First-principles data

compound & symmetry & case & theory & remark & theoretical band gap [eV] & experiment \\
\hline
K2PtBr6 & P4/mnc & - & r2SCAN & - & 1.65 & - \\
C18H4Cl4As4S4 & P-1 & +3% uniaxial strain along [001], other dimensions held & HSE06+D3(BJ) & - & 1.51 & - \\
Y2C electride & R-3m & +1.12% shear strain between [11-20] and [0001] & LDA & - & 0.00 & unstrained Y2C (R-3m): band gap = 0 eV (metallic, no gap) \\
ScV$_2$O$_6$ & C2/m, #12 & - & HSE06 & - & 0.00 & - \\
W$_2$Ru$_3$Ni & Cm, #8 & +1.2% (100) biaxial strain & r2SCAN & - & 0.00 & - \\
Ba2Zn2As2O & I4/mmm & - & HSE06 & - & 0.00 & - \\
Ti$_2$Mn$_2$Ir$_2$AlGe & P-4m2, #115 & - & PBEsol+DMFT & - & 0.00 & - \\
C$_6$H$_6$GaIO$_2$ & P-1, #2 & - & HSE03 & - & 4.06 & - \\
Ni$_2$FeTaO$_6$ & R3, #146 & - & HSE06 & - & 3.45 & - \\
Co$_3$Zn$_2$Ge & P-3m1, #164 & - & optPBE-vdW & - & 0.00 & - \\
C$_{16}$H$_8$Br$_2$N$_2$O$_2$ & P2$_1$/c, #14 & - & HSE06+D3 & - & 1.65 & C16H8Br2N2O2 (P21/c): optical gap = 1.71 eV (film, 20 nm, UV-vis absorption) \\
ScNbCoZn & P4mm, #99 & - & PBEsol+DMFT & - & 0.00 & - \\
cinnabar (HgS) & - & -1.5% (11-20) biaxial strain & HSE06+D3 & doubtful: two programs disagree under rev-vdW-DF2 & 2.48 & unstrained HgS (P3121): band gap = 2.0 eV (red form) \\
V$_9$S$_8$ & P1, #1 & - & LDA & - & 0.00 & - \\
RhCo$_6$Pt & P-6m2, #187 & - & PBEsol+SOC & - & 0.00 & - \\
MgBi$_2$O$_4$ & C2/m, #12 & at p = 3 GPa & HSE06 & - & 2.77 & - \\
Y$_3$ScO$_6$ & R3, #146 & uniaxial strain ε = +1.6% along [0001] & HSE06 & - & 6.36 & - \\
MnRu$_2$Al$_3$ & P4/mmm, #123 & - & PBEsol+DMFT & - & 0.00 & - \\
C$_4$H$_9$NO$_4$Se & Pc, #7 & at p = 3 GPa & HSE06+D3(BJ) & - & 5.00 & - \\
Hf2SnO & Fdd2 & at 4 GPa & r2SCAN+SOC & - & 0.00 & - \\
MgCdSn$_2$Sb$_4$ & I-4, #82 & - & AM05 & - & 0.00 & - \\
GaIn3AlN5 & R3m & on the lattice of ScIn3AlN5 & HSE06 & - & 1.03 & - \\
C$_{19}$Cr$_2$Fe$_3$O$_{19}$Sb$_2$ & P-1, #2 & - & LDA & - & 1.64 & - \\
HfZr$_2$Pt$_4$Ge$_4$ & Immm, #71 & at p = 6 GPa & PBEsol & - & 0.00 & - \\